Computed values

formula, space group, system, lab value, functional, remark, result
orthorhombic gallium monoxide, Imm2, -, -, r²SCAN, -, formation energy from the elements -1.72 eV/atom
triclinic Cu16MnMo7O32, P1, -, -, r²SCAN, -, total magnetic moment per atom 0.02 μB/atom
ilmenite-type zinc metastannate, R-3, (0001) slab, -, band alignment in G0W0 (on r²SCAN's bands), -, electron affinity from one-shot GW 4.60 eV
rhombohedral NaLuO2, R-3m, -, -, G0W0 with the Bethe-Salpeter equation (from r²SCAN), -, calculated G0W0+BSE optical gap 5.92 eV; lowest zero-momentum exciton energy E_X (G0W0/BSE) 5.92 eV; calculated exciton binding energy included in the optical gap 0.52 eV
orthorhombic ordered Mg0.25Zn0.75Se, Pmn2_1, -, -, r²SCAN+rVV10, -, mean specific surface energy of the Wulff polyhedron 0.58 J m-2; Wulff area ratio A_{hkl}/A_total for the dominant form 27 %; Wulff shape flatness 1.04; energy of formation of a 5 nm nanocrystal -0.859 eV/atom
PtTe, R-3m, (0001) surface, -, "BEEF-vdW, on RPBE's structures", -, energy of adsorption E_ad of oxygen at the BEEF-vdW level 1.91 eV; BEEF-vdW adsorption energy of OOH 4.09 eV; ΔΔE_ads(O − OOH) from DFT with BEEF-vdW -2.17 eV
trigonal HgSb2, P-3m1, -, -, r²SCAN, -, calculated bandgap 0.00 eV
cubic MgAg3In3, Ia-3d, -, -, r²SCAN, -, average energy of a set of vacancies 0.02 eV
Dy4Te3S4, C2/m, (11-1) surface, -, r²SCAN+rVV10, 4f levels left out, semi-local DFT electron affinity (EA) 3.96 eV; ionisation potential from a semi-local functional 5.62 eV
monoclinic PdRh2Nb4Te12, C2/m, (40-3) slab, -, r²SCAN+rVV10, -, E_surf 0.29 J m-2
Cu2ZnSnTeSe3, Cm, (20-1) surface, -, r²SCAN, -, E_surf 0.40 J m-2
Re, Im-3m, -, Re (P63/mmc): volume = 14.71 Å³/atom (diffraction), r²SCAN, -, V/N 14.8 Å3/atom
monoclinic ScHf5N4, C2/m, (100) slab, -, r²SCAN, -, work function φ 3.51 eV
monoclinic BiInO4, P2/c, -, -, HSE06+D3, -, total magnetic moment per atom 0.00 μB/atom
Fe3Co5, Cmmm, compare: elements, -, RPBE, -, GGA-RPBE atomic volume 11.74 Å3/atom; energy of formation E_f at the RPBE level -0.046 eV/atom; maximum atomic moment m_max at the RPBE level 2.84 μB
cubic Dy4Sb3, I-43d, -, -, r²SCAN, -, energy of hydrogen adsorption with the regularized-restored SCAN (r²SCAN) functional -1.285 eV; r²SCAN adsorption energy of CO -3.93 eV; r²SCAN adsorption energy difference ΔE_H − ΔE_CO 2.65 eV